{"compound": "AcMnSiF", "space_group": "P4/nmm", "method": "r2SCAN", "volume per atom [A^3/atom]": 20}
{"compound": "HBO", "space_group": "Pca2_1", "method": "r2SCAN", "volume per atom [A^3/atom]": 9}
{"compound": "LiCuO2", "space_group": "C2/m", "method": "r2SCAN", "volume per atom [A^3/atom]": 9}
{"compound": "ScAg2Al", "space_group": "Fm-3m", "method": "PBE", "volume per atom [A^3/atom]": 18, "experiment": "volume = 17.68 Å³/atom (diffraction)"}